DFT results

cubic CsPbBr3 (Pm-3m), -3% uniaxial strain along [110] by PET-MAD-S 1.6 (machine-learned potential) => volume per atom 41.5 Å³/atom [experiment: unstrained CsPbBr3 (Pm-3m): volume 40.45 Å³/atom (diffraction)]
Tm4NiCd (F-43m) by PBE => volume per atom 24.6 Å³/atom
orthorhombic In<sub>4</sub>N<sub>3</sub>As (Amm2, orthorhombic), +1% (010) biaxial strain by GFN1-xTB (tight binding) => volume per atom 19.6 Å³/atom
LiAlSi (P4/nmm) by r²SCAN => volume per atom 17.8 Å³/atom [experiment: LiAlSi (F-43m): volume 17.38 Å³/atom (diffraction)]
CuPt-ordered InP<sub>0.5</sub>As<sub>0.5</sub> (R3m, rhombohedral), +1% (0001) biaxial strain by PBEsol => volume per atom 27.0 Å³/atom
SrTiNi2Zn (Amm2), +2% biaxial strain in the (001) plane by PET-OMat-S (machine-learned potential) => volume per atom 19.2 Å³/atom
rhombohedral AgInTcCl<sub>6</sub> (R3, rhombohedral) by optB88-vdW => volume per atom 23.8 Å³/atom
trigonal CrMoN<sub>2</sub> (P-3m1, trigonal) by PBEsol => volume per atom 8.9 Å³/atom
tetragonal AuAgZn<sub>2</sub> (P4/mmm, tetragonal) by MACE-MPA-0 (machine-learned potential) => volume per atom 16.1 Å³/atom [experiment: AuAgZn2 (Fm-3m): volume 15.60 Å³/atom (diffraction)]
rhombohedral PbHgS<sub>2</sub> (R3m, rhombohedral), at a pressure of 3 GPa by LDA => volume per atom 21.4 Å³/atom
hexagonal ordered GaTe<sub>0.5</sub>Se<sub>0.5</sub> (P-6m2, hexagonal) by PBE+D3(BJ) => volume per atom 27.0 Å³/atom
monoclinic Sr<sub>2</sub>ZrSnO<sub>6</sub> (C2/m, monoclinic) by PBE => volume per atom 14.0 Å³/atom
orthorhombic Mg<sub>2</sub>ScTa (Pmm2, orthorhombic) by LDA => volume per atom 19.4 Å³/atom
trigonal W<sub>2</sub>MoReSe<sub>8</sub> (P3m1, trigonal), at a pressure of 4 GPa by PBE+D3(BJ) => volume per atom 18.4 Å³/atom
trigonal PbCd<sub>2</sub>ZnSe<sub>4</sub> (P3m1, trigonal), at a pressure of 1.5 GPa by PBE => volume per atom 29.3 Å³/atom
rhombohedral ordered LaGa<sub>0.5</sub>Al<sub>0.5</sub>O<sub>3</sub> (R-3, rhombohedral) by MACE-MPA-0 (machine-learned potential) => volume per atom 11.6 Å³/atom